Calculated properties

PET-OMat-S (machine-learned potential) gives trigonal Ag2MgHfSe4 (P-3m1, no. 164) a cell volume per atom of 25.4 Å3/atom.
PBE+D3(BJ) predicts that β-CuBr (P63mc, no. 186) has a calculated band-gap energy of 0.52 eV. In the lab, CuBr (cubic, F-43m) shows a band gap of 2.94 eV (300 K, direct).
HSE06@PBE predicts that monoclinic InGa3O6 (Cm, no. 8) (+0.75% [010] uniaxial strain) has a calculated band-gap energy of 3.25 eV. In the lab, (In0.25Ga0.75)2O3 (alloy) shows a band gap of 4.55 eV (film).
DFT-LDA gives cubic Mn4Ni3Pd (Im-3m, no. 229) ((111) in-plane biaxial strain of +3%, no out-of-plane cell relaxation) a mean nearest-neighbour distance of 2.476 Å, a shortest bond length from Ni to its first coordination sphere of 2.476 Å and a maximum distance from Ni to its first-shell neighbors of 2.542 Å.
PBE+U predicts that cubic Fe3Sb4O6F6 (I-43m, no. 217) has a highest spin moment of any atom of 3.780 Bohr magnetons.
HSE06@PBE gives trigonal W2MoO6 (P3m1, no. 156) a calculated min. direct gap of 1.976 eV.
r²SCAN predicts that monoclinic In2GaAlN4 (Cm, no. 8) has an average N-site bond length (4 nearest neighbors) of 2.047 Å.
HSE predicts that β-GaN has a calculated band-gap energy of 2.85 eV. Experimentally, it has a band gap of 3.3 eV (zincblende, 0 K).
WC gives tetragonal Ga2PSb (P-4m2, no. 115) (ordered P-4m2 structure with 17% unlike-atom pairs) (remark: doubtful: it includes the strain energy of another functional's geometry) a total energy minus that of the P-4m2 configuration in which 33% of pairs are unlike of -3.772 meV per atom.
PET-OMat-S (machine-learned potential) gives Li6CS (P-6m2) (+1.5% biaxial strain in the (0001) plane) a cell volume per atom of 12.6 Å3/atom.
GGA-PBE predicts that rhombohedral HfSiC2 (R3m, no. 160) has a lowest zone-center optical phonon frequency (negative if imaginary) of 131.2 cm-1.
revPBE predicts that hexagonal WN (P63mc, no. 186) (remark: doubtful: it includes the strain energy of another functional's geometry) has an energy relative to the WC-type phase of -9.92 meV per atom.
PBEsol+D3(BJ) predicts that orthorhombic CdHgSeTe (Pmm2, no. 25) has a heat of formation of -0.20 eV/atom.
r²SCAN predicts that orthorhombic Zr2SiGeO8 (Imm2, no. 44) has an electron band mass of 0.55 mₑ.
PET-OMAD-S (machine-learned potential) predicts that cubic LiZnP (F-43m, no. 216) (-2% biaxial strain parallel to (001)) has a strain energy of 5.883 meV per atom and a direction-averaged in-plane stress σip (positive for tension) of -3.154 GPa.
DFT-LDA predicts that tetragonal In4Ga3AlN8 (P-4, no. 81) (+2% biaxial strain parallel to (001)) has a calculated band-gap energy of 0.62 eV.
GGA-PBEsol gives tetragonal InGaSe2 (P4/mmm, no. 123) (+1.5% biaxial strain parallel to (001)) a lowest zone-center optical phonon frequency (negative if imaginary) of 48.51 cm-1.
SevenNet-0 (machine-learned potential) gives hexagonal Nb3Te4 (P63/m, no. 176) (-2% [1-100] uniaxial strain) a cell volume per atom of 26.2 Å3/atom. In experiments on unstrained Nb3Te4 (P63/m), the volume is 25.69 Å³/atom (diffraction).
GGA-PBE predicts that B2 RhAl (Pm-3m, no. 221) (at a pressure of 10 GPa) has a calculated band-gap energy of 0.00 eV.
LAK predicts that rhombohedral TaNb2ZrN4 (R3m, no. 160) (remark: doubtful: it includes the strain energy of another functional's geometry) has a heat of formation of -1.19 eV/atom.
PET-MAD-S 1.6 (machine-learned potential) gives monoclinic TaNb5Sb6 (Cm, no. 8) a heat of formation of -0.16 eV/atom.
HSE06@PBE predicts that rhombohedral Zn2SnGeO6 (R3, no. 146) (+2.25% biaxial strain parallel to (0001)) has a calculated min. direct gap of 3.457 eV.
GGA-PBE gives trigonal YLuAl2O6 (P-3m1, no. 164) (+2% biaxial strain parallel to (0001)) a lattice constant a of 3.487 Å, a c-axis lattice parameter of 11.25 Å, a crystal density of 5.801 g/cm3, a mean nearest-neighbour distance of 1.939 Å, a shortest bond length from O to its first coordination sphere of 1.808 Å and a maximum distance from O to its first-shell neighbors of 2.013 Å.
r²SCAN gives monoclinic Ag3In4Sb (Pm, no. 6) a cell volume per atom of 23.9 Å3/atom.